How well do first-principles methods describe ThCuAsO (P4/nmm)?

Lattice constant a
- experiment: 3.961 Å
- calculated, DFT (r2SCAN): 3.964 Å

Lattice constant c
- experiment: 8.44 Å
- calculated, DFT (r2SCAN): 8.465 Å